First-principles data

U₉C₃P₂S₄ [P31m, No. 157] | r2SCAN | calculated energy band gap 0.00 eV
SrSnF4 [P4/nmm] | r²SCAN+rVV10 | calculated energy band gap 3.68 eV
VNi₂O₄ [P2/m, No. 10] | r²SCAN+rVV10 | calculated energy band gap 0.55 eV
MgZn3S4 [I-42m] | r²SCANh | calculated energy band gap 3.65 eV; vs measured: Zn0.75Mg0.25S (alloy, P63mc): band gap = 3.95 eV (film, 300 K, optical transmission)